First-principles data

Formula & Symmetry & Case & Method & Calculated E_g [eV] & observed \\
\hline
Ni6CoHf2 & - & (001)-cut slab, ~12 Å thick, indexed on the ordered crystal's axes, outermost Ni replaced by Ru & PBEsol & 0.00 & - \\
MgMoO4 & C2/c & sheet, 1 layer & r2SCAN+D3(BJ)-ATM & 3.70 & bulk MgMoO4 (C2/m): band gap = 4.97 eV (single crystal, optical absorption edge) \\
tetragonal AgYLaCa & No. 99 & (110) surface plane, film 12.8 angstroms in thickness & HSE06 & 0.00 & - \\
monoclinic V2Ti2C3 & No. 12 & - & SG4 & 0.00 & - \\
trigonal AlCo2Si2 & No. 164 & (10-10) surface plane, film 6.7 angstroms in thickness & HSE06 & 0.00 & - \\
rhombohedral HfScN2 & No. 166 & (11-20) surface plane, film 7.9 angstroms in thickness & HSE06 & 0.00 & - \\
monoclinic IrBaSO & No. 11 & - & HSE06 & 0.00 & - \\
CaMg5Ag2 & Immm & (100) surface, 9.0 Å film & AM05 & 0.00 & - \\